Calculated properties

hybrid DFT (HSE06) gives tetragonal LaVO4 (I41/a) a calculated largest Eg near the Fermi energy of 4.793 eV and a calculated HOMO-LUMO gap of 4.793 eV. Experimentally, LaVO4 (monoclinic monazite, P21/c) has a band gap of 3.5 eV (powder). DFT (PBEsol) gives the (010) monoclinic Zr2CoS4 surface (Cm) (thickness t = 8.9 Å) a magnetization M of 0.14 μB per atom. DFT-LDA predicts that a neutral B interstitial in Y8GeAs4S3 (R-3m) (32-atom cell, from the pure elements) (remark: doubtful: it includes the strain energy of another functional's geometry) has an energy of formation of 2.25 eV. PBEsol+DMFT predicts that CaFe4Sb12 (Im-3) has a largest persistent d-electron local moment in the paramagnet of 0.547 μB and a largest instantaneous d-shell magnetic moment of 1.696 μB. r2SCAN+D3(BJ) predicts that the (010) orthorhombic NaC surface (Immm) (thickness t = 13.5 Å) has an IP of 5.41 eV. mTASK gives a germanium-for-indium substitution (site 1 of 2) in rhombohedral CsInBr3 (R-3) (substitution level 1/6) (remark: doubtful: the moment doesn't fit the electron count, so bands are partly filled on this k-mesh) a total spin moment per cell of 0.556 μB and a maximum spin magnetic moment on a single atom of 0.066 μB. PET-OMAD-S (machine-learned potential) gives orthorhombic Ba2TaAs3 (Cmcm) (remark: doubtful: it relaxed to a cell whose proportions differ from the given one's by over 8%) a V/N of 28.0 Å3/atom. DFT (r2SCAN) predicts that Pd2Sb (Cc) has an electronic DOS in a window of about ±0.4 eV centered on the Fermi energy of 0.284 states/eV per atom. SCAN+rVV10 gives orthorhombic Nb5Cr (Cmmm) an electronic DOS in a window of about ±0.4 eV centered on the Fermi energy of 1.214 states/eV per atom. r2SCAN+rVV10 predicts that the (001) triclinic FeCo4Ni7 surface (P-1) (thickness t = 12.0 Å) has an E_vac − EF of 5.08 eV. PBEsol+DMFT gives FeNiTe (P-3m1) a largest persistent d-electron local moment in the paramagnet of 2.389 μB and a largest instantaneous d-shell magnetic moment of 2.651 μB. MACE-MPA-0 (machine-learned potential) gives the (101) surface of Ti4Rh5Al (P4/mmm) (5.7 Å film) a surface energy σ of 2.10 J/m2. DFT (r2SCAN) gives the (10-10) trigonal MnIr3Al2 surface (P-3m1) (thickness t = 7.3 Å) a magnetization M of 0.73 μB per atom. DFT (r2SCAN) predicts that the (010) monoclinic Mg2Zn2S3Te surface (Cm) (thickness t = 6.0 Å) has an IP of 6.04 eV. hybrid DFT (HSE06) gives a thin (110)-oriented layer of WIr (~8 Å slab cut parallel to {100} of the cubic parent structure, with Co occupying the outermost Ir sites) (remark: doubtful) an E_vac − EF of 4.11 eV. HISS gives a copper-for-gold substitution in orthorhombic Mg4La2PdAu (Amm2) (substitution level 1/4) an electronic DOS in a window of about ±0.4 eV centered on the Fermi energy of 0.469 states/eV per atom.